| compound | symmetry | case | theory | result | observed |
|---|---|---|---|---|---|
| Sr2CdPBi | P21/m, #11 | - | r²SCAN | atomic volume 33.2 A^3/atom | - |
| cesium hexafluorotantalate | R-3, #148 | lattice fixed to that of TlTaF6 | GGA-PBEsol | C11 1.62 GPa; C12 -0.63 GPa; C13 0.47 GPa; C33 3.48 GPa; C44 2.41 GPa | - |
| vanadium(III) fluoride | Pm-3m, #221 | - | r²SCAN | atomic volume 14.3 A^3/atom | VF3 (R-3c): volume = 12.95 Å³/atom (diffraction) |
| cadmium aluminum fluoride CdAlF5 | Immm, #71 | - | HSE06+BSE | lowest direct exciton binding energy 1.836 eV; optical gap (lowest bright exciton) 5.739 eV; photon energy at which the absorption coefficient reaches 10 μm⁻¹ 5.601 eV; 589 nm reflectivity 3.443 %; n(589 nm) 1.456 | - |